DFT results

1. niobium(IV) chloride (NbCl$_4$) (C2/m): r2SCAN+rVV10 lattice constant a 11.67 Å, lattice constant b 6.792 Å, lattice constant c 8.142 Å, density 3.243 g/cm³, mean distance to the nearest neighbour 2.375 Å, β of the conventional cell 131.9 ° [observed: b = 6.838 Å (powder X-ray diffraction, on the paper's own axes), density = 3.2 g/cm³ (monoclinic, 298 K)]
2. Ti6CoPt (I4/mmm): HSE06 density of states within about 0.2 eV of the Fermi level 0.830 states/eV per atom
3. La$_2$Ni$_4$ZnAl$_3$ (P$\bar{4}$m2): vdW-DF density of states within about 0.2 eV of the Fermi level 0.786 states/eV per atom
4. RuPdNi$_2$B$_2$ (Fmm2), -0.8% biaxial strain in the (010) plane: r2SCAN (remark: doubtful: the average over energy may be far from the value at the Fermi level itself, and can even change the other way) density of states within about 0.2 eV of the Fermi level 0.461 states/eV per atom
5. BaCaAg$_2$As$_2$ (P$\bar{3}$m1), +0.75% uniaxial strain along [11-20]: GW (G0W0@HSE06) calculated band gap 0.46 eV
6. Ru$_2$Pt$_2$PdMn$_2$Ni (C2/m), on the lattice of Fe2Pt2PdMn2Ni: N12 (remark: doubtful) calculated band gap 0.00 eV
7. monoclinic MnC2N2S2 (C2/m), FM configuration: B3PW91 largest spin moment on one atom 4.469 μB [observed: MnC2N2S2 (C2/m): ordered moment = 4.02 μB (for Mn, 1.5 K, neutron powder diffraction)]
8. Cs$_2$Na$_2$HfSe$_4$ (C222): r2SCAN+rVV10 hole mass (harmonic mean over directions) 1.400 m_e